Q: What does rSCAN give for In7N2P3As2 [Imm2]?
A: The volume per atom is 23.1 A^3/atom.

In the lab, LiAlO2 (P41212) shows a volume of 10.43 Å³/atom (345 K, diffraction).
Task: estimate the vdW-DF-C09 result for hexagonal LiAlO2 [P63/mmc, no. 194].
Answer: volume per atom 10.0 A^3/atom

Q: What does PBE give for rhombohedral CdZn2S3 [R3, no. 146] ((0001) biaxial strain, ε = +2%)?
A: The volume per atom is 22.6 A^3/atom.

Task: estimate the PET-OMat-S (machine-learned potential) result for cubic CuIn2 [Fm-3m, no. 225].
Answer: volume per atom 21.5 A^3/atom